CdSb-type ZnSb / vdW-DF2 / isotropic shear modulus 12.0 GPa / isotropic Young's modulus 31.7 GPa / isotropic transverse contraction ratio 0.322 / second-order elastic constant C<sub>11</sub> 37.7 GPa / second-order elastic constant C<sub>12</sub> 25.8 GPa / second-order elastic constant C<sub>13</sub> 25.8 GPa [measured: shear modulus = 30.6 GPa (polycrystal, 295 K, from ultrasonic speeds and density), Young's modulus = 80.6 GPa (single crystal, 300 K, Hill average of ultrasonic elastic constants), Poisson's ratio = 0.253 (single crystal, 300 K, Hill average of ultrasonic elastic constants)]
inverse spinel Fe<sub>2</sub>MgO<sub>4</sub> in Imma, orthorhombic / LDA (remark: without LO-TO splitting) / highest Γ-point phonon frequency 646 cm^-1
Mn5Si3-type Ti<sub>5</sub>Si<sub>3</sub> / rev-vdW-DF2 / isotropic shear modulus 94.2 GPa / isotropic Young's modulus 232 GPa / isotropic transverse contraction ratio 0.230 / second-order elastic constant C<sub>11</sub> 285 GPa / second-order elastic constant C<sub>12</sub> 115 GPa / second-order elastic constant C<sub>13</sub> 56.1 GPa [measured: shear modulus = 96 GPa (single crystal, Hill average of elastic constants measured by resonance), Young's modulus = 268 GPa (nanoindentation), Poisson's ratio = 0.22 (hexagonal D88 (Mn5Si3 type), single crystal, derived from measured single-crystal elastic constants), C11 = 285 GPa (hexagonal Ti5Si3, 298 K), C12 = 106 GPa (single crystal, rectangular parallelepiped resonance), C13 = 53.4 GPa (single crystal, rectangular parallelepiped resonance)]
K2CrO4 in Pnma / r2SCANh (remark: the highest polar mode's) / TO phonon wavenumber at the Brillouin zone centre 995 cm^-1
Ag<sub>5</sub>SbS<sub>4</sub> in Cmc2<sub>1</sub>, orthorhombic / PBEsol / cell volume per atom 19.8 A^3/atom [measured: volume = 20.87 Å³/atom (diffraction)]
Na2Ti3O7 in P21/m / r2SCAN, harmonic / maximum phonon frequency at Γ with the non-analytical term correction 955 cm^-1
sodium tungsten oxide (Na<sub>2</sub>W<sub>2</sub>O<sub>7</sub>) in Cmce, orthorhombic, on the r2SCAN+D4 structure / r2SCAN (remark: of the electrons alone, at long wavelengths) / real part of the refractive index 1.77 / optical birefringence 0.200
cesium gadolinium zinc telluride (CsGdZnTe<sub>3</sub>) in Cmcm, orthorhombic / r2SCAN+rVV10 / lattice parameter a 4.413 Å / b lattice parameter 16.711 Å / length of lattice vector c 11.714 Å [measured: a = 4.416, b = 16.715, c = 11.699 Å (153 K, X-ray diffraction, on the paper's own axes)]
orthorhombic PbCsBr<sub>3</sub> in Pnma, orthorhombic, on the r2SCAN+rVV10 structure / G₀W₀@PBE / theoretical band gap E<sub>g</sub> 3.44 eV
Ni<sub>2</sub>YB<sub>2</sub>C in I4/mmm, tetragonal / rVV10 / isotropic shear modulus 72.8 GPa / isotropic Young's modulus 192 GPa / isotropic transverse contraction ratio 0.319 / second-order elastic constant C<sub>11</sub> 268 GPa / second-order elastic constant C<sub>12</sub> 132 GPa / second-order elastic constant C<sub>13</sub> 133 GPa [measured: C11 = 279.4 GPa (77 K, ultrasonic phase method), C12 = 145 GPa (single crystal, 300 K, ultrasonic time of flight), C13 = 125 GPa (300 K, ultrasound)]
niobium iron antimonide (NbFeSb) in F-43m, cubic / PBE+U / cell volume per atom 17.5 A^3/atom
rock-salt EuSe / vdW-DF-cx / total magnetic moment per atom 3.48 μB per atom [measured: saturation moment per atom = 3.5 μB (rock salt, 0 K, saturation magnetisation)]
rhombohedral PbCs<sub>4</sub>Br<sub>6</sub> / r2SCAN / theoretical band gap E<sub>g</sub> 4.29 eV [measured: optical gap = 3.9 eV (Pb2+ A-band transition energy)]
Ge / HSE06 / static ε<sub>r</sub> 15.8 [measured: static permittivity = 16 (diamond, 300 K)]
greenockite (CdS) / r2SCANh / theoretical minimum direct band gap 2.22 eV [measured: band gap = 2.58 eV (at 1.3 K)]
potassium tungsten oxide (K<sub>2</sub>WO<sub>4</sub>) in C2/m, monoclinic / PBEsol / lattice parameter a 12.323 Å / b lattice parameter 6.101 Å / length of lattice vector c 7.519 Å / unit-cell angle β 115.96 ° [measured: a = 12.39, b = 6.105, c = 7.56 Å (crystal structure determination, on the paper's own axes)]
CeTe3 in Cmcm / HSE06+D3 / formation energy from the elements -1.24 eV/atom
β-SrCN<sub>2</sub> / LDA / cell volume per atom 16.2 A^3/atom [measured: volume = 17.12 Å³/atom (293 K, diffraction)]
monoclinic Mo<sub>2</sub>FeBi<sub>3</sub>O<sub>12</sub> / r2SCAN+rVV10 / binding energy per atom relative to free atoms 5.09 eV/atom
K2SO4 in Pnma / PBEsol / B<sub>0</sub> 31 GPa
CsCl-type AuEr / LAK / lattice parameter a 3.594 Å [measured: a = 3.535 Å (diffraction)]
TlAsSe2 in P21/c, monoclinic / AM05 / lattice parameter a 6.295 Å / b lattice parameter 23.885 Å / length of lattice vector c 12.540 Å / unit-cell angle β 109.83 °
spinel Fe<sub>2</sub>ZnO<sub>4</sub>, on the r2SCAN+U structure / PBE0 / theoretical minimum direct band gap 3.63 eV [measured: smallest direct gap = 2.3 eV (spinel, optical)]
Na3AlF6 in P21/c / LAK / formation energy from the elements -3.49 eV/atom [measured: formation enthalpy = -758 kcal/mol (298 K)]